{"formula": "fluorite-type ScH2", "case": "biaxial ε∥ = +2%, (001) plane", "xc": "r²SCAN", "remark": "without LO-TO splitting", "highest optical phonon frequency at Γ [cm⁻¹]": 1213}
{"formula": "AgO4I", "sg": "#121", "case": "biaxial ε∥ = +1%, (001) plane", "xc": "vdW-DF", "remark": "without LO-TO splitting", "highest optical phonon frequency at Γ [cm⁻¹]": 649}
{"formula": "NiZr2", "sg": "#140", "case": "P = 6 GPa", "xc": "GGA-PBEsol", "remark": "without LO-TO splitting", "highest optical phonon frequency at Γ [cm⁻¹]": 251}
{"formula": "RbO", "sg": "Immm", "xc": "SevenNet-l3i5 (machine-learned potential)", "remark": "without LO-TO splitting", "highest optical phonon frequency at Γ [cm⁻¹]": 740, "experiment": "highest zone-centre phonon 782 cm⁻¹ (powder, Raman)"}
{"formula": "M'-type TaYO4", "xc": "r²SCAN", "remark": "without LO-TO splitting", "highest optical phonon frequency at Γ [cm⁻¹]": 815, "experiment": "highest zone-centre phonon 818 cm⁻¹ (M' (modified monoclinic), powder, Raman-active modes only, Raman spectroscopy)"}
{"formula": "YMgKN2", "sg": "#115", "case": "P = 3 GPa", "xc": "GGA-PBEsol", "remark": "without LO-TO splitting", "highest optical phonon frequency at Γ [cm⁻¹]": 535}
{"formula": "Al3As2Sb", "sg": "#156", "case": "biaxial ε∥ = -3%, (11-20) plane", "xc": "PET-OMat-S+D3(BJ) (machine-learned potential)", "remark": "without LO-TO splitting", "highest optical phonon frequency at Γ [cm⁻¹]": 390}
{"formula": "BiGaO3", "sg": "#167", "xc": "MACE-MPA-0 (machine-learned potential)", "remark": "without LO-TO splitting", "highest optical phonon frequency at Γ [cm⁻¹]": 631}
{"formula": "Mo2ReTaP4", "sg": "#25", "xc": "MACE-MPA-0 (machine-learned potential)", "remark": "without LO-TO splitting", "highest optical phonon frequency at Γ [cm⁻¹]": 325}
{"formula": "O3-NaScO2", "sg": "R-3m", "case": "+2.4% uniaxial strain along [0001]", "xc": "GGA-PBE", "remark": "without LO-TO splitting", "highest optical phonon frequency at Γ [cm⁻¹]": 511}
{"formula": "Au2Li", "sg": "#164", "xc": "GGA-PBEsol", "remark": "without LO-TO splitting", "highest optical phonon frequency at Γ [cm⁻¹]": 411}
{"formula": "NbZrCN", "sg": "#123", "case": "under uniaxial strain of -1.5% in the [001] direction, other dimensions fixed", "xc": "CHGNet 0.3.0 (machine-learned potential)", "remark": "without LO-TO splitting", "highest optical phonon frequency at Γ [cm⁻¹]": 501}
{"formula": "Zn2MgSe3", "sg": "#44", "xc": "MACE-MPA-0 (machine-learned potential)", "remark": "without LO-TO splitting", "highest optical phonon frequency at Γ [cm⁻¹]": 270}
{"formula": "HgZnSeTe", "sg": "#156", "xc": "Stillinger-Weber (force field)", "remark": "without LO-TO splitting", "highest optical phonon frequency at Γ [cm⁻¹]": 291}
{"formula": "SnSiGe2", "sg": "#156", "case": "uniaxial [11-20] strain of +1.2%", "xc": "PET-MAD-S 1.6+D3(BJ) (machine-learned potential)", "remark": "without LO-TO splitting", "highest optical phonon frequency at Γ [cm⁻¹]": 388}
{"formula": "Co2CdO3", "sg": "#8", "xc": "CHGNet 0.3.0 (machine-learned potential)", "remark": "without LO-TO splitting", "highest optical phonon frequency at Γ [cm⁻¹]": 415}
{"formula": "ZnCdO2", "sg": "#160", "case": "biaxial ε∥ = +2%, (0001) plane", "xc": "GGA-PBE", "remark": "without LO-TO splitting", "highest optical phonon frequency at Γ [cm⁻¹]": 499}
{"formula": "SnTiSr2O6", "sg": "#127", "case": "fixed Sr2HfSnO6 cell", "xc": "GGA-PBE", "remark": "without LO-TO splitting", "highest optical phonon frequency at Γ [cm⁻¹]": 677}
{"formula": "Hg3SSeTe", "sg": "P3m1", "xc": "MACE-MPA-0 (machine-learned potential)", "remark": "without LO-TO splitting", "highest optical phonon frequency at Γ [cm⁻¹]": 221}
{"formula": "NiScRbN2", "sg": "#115", "xc": "MACE-MPA-0 (machine-learned potential)", "remark": "without LO-TO splitting", "highest optical phonon frequency at Γ [cm⁻¹]": 604}
{"formula": "antifluorite Na2S", "case": "biaxial ε∥ = -1.6%, (001) plane", "xc": "GGA-PBE", "remark": "without LO-TO splitting", "highest optical phonon frequency at Γ [cm⁻¹]": 210}
{"formula": "BaFBr", "sg": "#216", "case": "P = 4 GPa", "xc": "GGA-PBE", "remark": "without LO-TO splitting", "highest optical phonon frequency at Γ [cm⁻¹]": 167}
{"formula": "HgMgI4", "sg": "#115", "case": "biaxial ε∥ = -1.5%, (001) plane", "xc": "optB88-vdW", "remark": "without LO-TO splitting", "highest optical phonon frequency at Γ [cm⁻¹]": 321}
{"formula": "tetrataenite (FeNi)", "case": "uniaxial [001] strain of -0.8%", "xc": "SevenNet-0 (machine-learned potential)", "remark": "without LO-TO splitting", "highest optical phonon frequency at Γ [cm⁻¹]": 285}
{"formula": "Sn2Rb2O5", "sg": "#123", "xc": "SevenNet-0 (machine-learned potential)", "remark": "without LO-TO splitting", "highest optical phonon frequency at Γ [cm⁻¹]": 675}
{"formula": "Cd6SSe2Te3", "sg": "#156", "xc": "PET-OMat-S (machine-learned potential)", "remark": "without LO-TO splitting", "highest optical phonon frequency at Γ [cm⁻¹]": 257}
{"formula": "Mo3NbN4", "sg": "#164", "xc": "PET-MAD-S 1.6 (machine-learned potential)", "remark": "without LO-TO splitting", "highest optical phonon frequency at Γ [cm⁻¹]": 561}
{"formula": "Na2O", "sg": "Pn-3m", "xc": "WC", "remark": "without LO-TO splitting", "highest optical phonon frequency at Γ [cm⁻¹]": 438}
{"formula": "strontianite (SrCO3)", "sg": "Pnma", "xc": "GGA-PBEsol", "remark": "without LO-TO splitting", "highest optical phonon frequency at Γ [cm⁻¹]": 1541, "experiment": "highest zone-centre phonon 1546 cm⁻¹ (298 K, Raman spectroscopy)"}
{"formula": "Si2GeO6", "sg": "#5", "case": "biaxial ε∥ = -1.6%, (010) plane", "xc": "MACE-MPA-0 (machine-learned potential)", "remark": "without LO-TO splitting", "highest optical phonon frequency at Γ [cm⁻¹]": 1080}
{"formula": "TaGe2", "sg": "#139", "case": "uniaxial [100] strain of +3%", "xc": "rev-vdW-DF2", "remark": "without LO-TO splitting", "highest optical phonon frequency at Γ [cm⁻¹]": 217}
{"formula": "GaInPAs", "sg": "#160", "case": "biaxial ε∥ = -0.5%, (0001) plane", "xc": "PET-OMat-S (machine-learned potential)", "remark": "without LO-TO splitting", "highest optical phonon frequency at Γ [cm⁻¹]": 305}